Simulation summary

## BaPd2PAs (I4/mmm), neutral As vacancy, 30-atom cell
mBEEF results
DOS near EF (about ±0.4 eV): 0.348 states/eV per atom

## TiPd4 (001) (I4/m, no. 87), 5.8 Å film
hybrid DFT (HSE06) results
calculated band gap: 0.00 eV

## Ta2Sn3SSe9 (P1), neutral Se vacancy (site 5 of 9), 30-atom cell, from the pure elements
DFT (r2SCAN) results
remark: doubtful: it includes the strain energy of another functional's geometry
E_form: 1.49 eV

## Ti3VSi8 (C2, no. 5)
hybrid DFT (HSE06) results
DOS near EF (about ±0.4 eV): 0.245 states/eV per atom

## zinc-blende BeSe (F-43m)
BEEF-vdW results
calculated largest gap near EF: 2.898 eV
calculated energy of the lowest unoccupied state relative to the highest occupied state: 2.898 eV
measured: band gap 4.0 eV

## Al4As3Sb (P3m1, no. 156)
GW (G₀W₀@PBEsol) results
calculated largest gap near EF: 1.006 eV
calculated energy of the lowest unoccupied state relative to the highest occupied state: 1.006 eV

## MoRh2Al (P4/mmm, no. 123)
DFT (PBEsol) results
calculated band gap: 0.00 eV

## HfRh2Co (P4/mmm, no. 123), neutral Hf-on-Co antisite (HfCo), 32-atom cell, from the pure elements
r2SCAN+rVV10 results
remark: doubtful: it includes the strain energy of another functional's geometry
E_form: -1.16 eV

## AgGaSe2 (P-4m2, no. 115)
AM05 results
calculated band gap: 0.00 eV
measured: AgGaSe2 (chalcopyrite, I-42d): band gap 1.83 eV (300 K)

## CdSe (P42/mnm, no. 136)
hybrid DFT (HSE06) results
V/N: 30.5 A^3/atom
measured: CdSe (P63mc): volume 28.05 Å³/atom (diffraction)

## Sc2IrAl (Fm-3m)
DFT (r2SCAN) results
lattice parameter a: 6.569 angstrom

## TiTe2 (P63mc, no. 186), nanosheet, 1 layer
DFT (LDA) results
remark: doubtful: it includes the strain energy of another functional's geometry
ΔHf: -0.62 eV per atom

## hexagonal close-packed Ni, substitutional Ir (IrNi), 6.25% Ir
DFT (PBEsol) results
DOS near EF (about ±0.4 eV): 1.628 states/eV per atom
spin polarisation near the Fermi level: -57.24 %
net spin magnetisation per cell: 9.966 Bohr magnetons
largest single-site spin moment (m_max): 0.712 Bohr magnetons

## Au6AgIn2Sb (Cm), neutral Au vacancy (next to 1 Ag, 5 Au, 3 In and 1 Sb), 30-atom cell
DFT (r2SCAN) results
DOS near EF (about ±0.4 eV): 0.309 states/eV per atom

## Rh6In3B2Sn2 (P-62m)
DFT (r2SCAN) results
DOS near EF (about ±0.4 eV): 0.330 states/eV per atom

## MgMn2Rh3 (P4/mmm), neutral Rh-on-Mn antisite, 24-atom cell
DFT (r2SCAN) results
remark: doubtful
net spin magnetisation per cell: 30.2 Bohr magnetons

## L12 ScRh3 (311), 3.5 Å film
HISS results
calculated band gap: 0.00 eV

## TaMo (110) (Pmmm, no. 47), 11.7 Å film
hybrid DFT (HSE06) results
work function: 3.99 eV

## full-Heusler MnFe2Si
DFT (LDA) results
DOS near EF (about ±0.4 eV): 0.899 states/eV per atom
spin polarisation near the Fermi level: 77.81 %
largest single-site spin moment (m_max): 2.331 Bohr magnetons

## Cs2PdS2 (010) (Immm, no. 71), 7.4 Å film
DFT (PBEsol) results
valence band maximum below the vacuum level: 3.47 eV

## BeP2 (P21/c), (100) surface, 7.9 Å film
DFT (LDA) results
remark: doubtful: it includes the strain energy of another functional's geometry
surface energy γ: 0.92 J m⁻²

## ScPd6Sb (P4/mmm, no. 123)
SOGGA results
DOS near EF (about ±0.4 eV): 0.415 states/eV per atom

## HfZrN (P3m1, no. 156), O incorporated on the N sublattice (ON), 1 in 9
WC results
DOS near EF (about ±0.4 eV): 0.732 states/eV per atom

## UGe3 (111) (Pm-3m, no. 221), 9.6 Å film
mBEEF results
work function: 4.21 eV